{"compound": "monoclinic Be₂Sb₂O₅", "space_group": "C2/c, monoclinic", "method": "DFT (r2SCAN)", "V/N [Å3/atom]": 11.8}
{"compound": "triclinic In₂Sn₁₇", "space_group": "P1, triclinic", "method": "r²SCAN+rVV10", "V/N [Å3/atom]": 36.1}
{"compound": "B2 YbAu", "experimental value": "volume 23.02 Å³/atom (diffraction)", "method": "DFT (r2SCAN)", "V/N [Å3/atom]": 22.6}
{"compound": "cubic CuCd", "space_group": "Fd3̄m, cubic", "method": "DFT (r2SCAN)", "V/N [Å3/atom]": 15.9}
{"compound": "orthorhombic KCuTiS₃", "space_group": "Cmcm, orthorhombic", "method": "DFT (r2SCAN)", "V/N [Å3/atom]": 20.1}
{"compound": "cubic IrAsSe", "space_group": "P2₁3, cubic", "method": "DFT (r2SCAN)", "V/N [Å3/atom]": 17.8}
{"compound": "hexagonal YIrP", "space_group": "P6̄m2, hexagonal", "method": "DFT (PBE)", "V/N [Å3/atom]": 19.0}
{"compound": "sulvanite Cu₃NbS₄", "experimental value": "volume 20.80 Å³/atom (294 K, diffraction)", "method": "r²SCAN+rVV10", "V/N [Å3/atom]": 20.1}
{"compound": "trigonal SnSbBr", "space_group": "P3m1, trigonal", "method": "r²SCAN+rVV10", "V/N [Å3/atom]": 36.9}
{"compound": "orthorhombic Sr₂Rh₅B₄", "space_group": "Fmmm, orthorhombic", "experimental value": "volume 14.64 Å³/atom (diffraction)", "method": "DFT (r2SCAN)", "V/N [Å3/atom]": 14.3}
{"compound": "hexagonal LaNiSn", "space_group": "P6̄m2, hexagonal", "method": "DFT (r2SCAN)", "V/N [Å3/atom]": 24.0}
{"compound": "BiBr3", "space_group": "P63/m", "experimental value": "BiBr3 (C2/m): volume 36.37 Å³/atom (diffraction)", "method": "HSE06+D3", "V/N [Å3/atom]": 29.7}
{"compound": "rhombohedral Tl₃(SeO₃)F", "space_group": "R3m, rhombohedral", "method": "r²SCAN+rVV10", "V/N [Å3/atom]": 20.2}
{"compound": "ScAlGe", "space_group": "Cmcm", "method": "DFT (PBEsol)", "V/N [Å3/atom]": 17.6}
{"compound": "Cr2Ir2C", "space_group": "R-3m", "method": "DFT (r2SCAN)", "V/N [Å3/atom]": 11.4}
{"compound": "cubic Rh₈Cu₃AlSn₄", "space_group": "Pm3̄m, cubic", "method": "DFT (r2SCAN)", "V/N [Å3/atom]": 14.7}